PBEsol gives MgCu2-type SrAl2 (space group Fd-3m) a volume of 23 Å³/atom.

Experiment gives MoO3 (Pnma) at ambient pressure a volume of 12.69 Å³/atom (diffraction). LDA gives MoO3 (space group Cmcm) (under 2 GPa pressure) a volume of 11 Å³/atom.

MACE-MPA-0 (machine-learned potential) gives Zr5CN4 (space group C2/m) (+2% (001) biaxial strain) a volume of 13 Å³/atom.

In the lab, Bi (R-3m) shows a volume of 35.38 Å³/atom (diffraction). SevenNet-l3i5 (machine-learned potential) predicts that simple cubic Bi (space group Pm-3m) has a volume of 35 Å³/atom.

PET-OMat-S (machine-learned potential) predicts that TiAgAl2 (space group R3m) has a volume of 17 Å³/atom.

GFN1-xTB (tight binding) predicts that In2GaAlP4 (space group P3m1) has a volume of 24 Å³/atom.

As measured, unstrained ScCl3 (R-3) has a volume of 26.11 Å³/atom (293 K, diffraction). PBE+D3(BJ) gives ScCl3 (space group R-3) (+1.5% (0001) biaxial strain) a volume of 26 Å³/atom.

PET-OMat-S+D3(BJ) (machine-learned potential) predicts that β-Ge3N4 (space group P63/m) has a volume of 12 Å³/atom.

LDA gives CdSi2 (space group R-3m) a volume of 19 Å³/atom.

PBEsol gives In2Au2O3S3 (space group C2) (+2% biaxial strain in the (100) plane) a volume of 18 Å³/atom.

PBE gives Ga5AlN5P (space group Cm) (uniaxial strain ε = +0.5% along [010]) a volume of 13 Å³/atom.

LDA gives Zn5Ge3O8 (space group Cm) a volume of 12 Å³/atom.

MACE-MPA-0 (machine-learned potential) predicts that WCO4 (space group F-43m) (under 1.5 GPa pressure) has a volume of 18 Å³/atom.

SevenNet-0 (machine-learned potential) gives InAlO3 (space group R3c) (+1% uniaxial strain along [1-100]) a volume of 11 Å³/atom.

PBEsol gives ordered Na0.5Li0.5Se (space group P-3m1) a volume of 22 Å³/atom.

Measurements on AlN (P63mc) find a volume of 10.43 Å³/atom (diffraction). PBE gives wurtzite AlN (space group P63mc) a volume of 11 Å³/atom.

PET-OMat-S (machine-learned potential) predicts that TaNbC2 (space group P-6m2) (-0.8% biaxial strain in the (0001) plane) has a volume of 12 Å³/atom.

PBE gives PtPd (space group R-3m) a volume of 15 Å³/atom.

PBEsol gives BaMn2Sb2 (space group I4/mmm) a volume of 25 Å³/atom.

PBEsol predicts that Sc2InAlO6 (space group R3) (-1% biaxial strain in the (0001) plane) has a volume of 11 Å³/atom.

PBEsol gives Zn7S4Se3 (space group R3m) (-2.4% (0001) biaxial strain) a volume of 20 Å³/atom.

PET-OMAD-S (machine-learned potential) predicts that CdZn3S2Se2 (space group P3m1) (under 2 GPa pressure) has a volume of 21 Å³/atom.

PET-MAD-S 1.6 (machine-learned potential) gives Hf3TiVN5 (space group Imm2) (+2% uniaxial strain along [010]) a volume of 11 Å³/atom.

PBEsol gives SnTeO5 (space group Amm2) a volume of 14 Å³/atom.

PBE gives GaScO3 (space group R3c) (uniaxial strain ε = -0.8% along [11-20]) a volume of 11 Å³/atom.

PBEsol gives ScPb2NbO6 (space group Pmm2) (-1% (010) biaxial strain) a volume of 13 Å³/atom.

In experiments on AlAs (F-43m), the volume is 22.67 Å³/atom (diffraction). PET-OMAD-S (machine-learned potential) gives rock-salt AlAs (space group Fm-3m) a volume of 18 Å³/atom.

PBEsol+D3(BJ) predicts that GaAl5P3As3 (space group P3m1) (-2% biaxial strain in the (0001) plane) has a volume of 21 Å³/atom.

PET-OMat-S (machine-learned potential) predicts that MnPdCoPt5 (space group Pmm2) has a volume of 15 Å³/atom.

PET-OMat-S (machine-learned potential) gives ZrSnS4 (space group Cmmm) a volume of 24 Å³/atom.

Measurements on Si (Fd-3m) find a volume of 20.02 Å³/atom (diffraction). optB86b-vdW predicts that open-framework Si (Si24) (space group Cmcm) has a volume of 22 Å³/atom.

PET-MAD-S 1.6 (machine-learned potential) gives ordered Si0.5Ge0.5 (space group Amm2) a volume of 21 Å³/atom.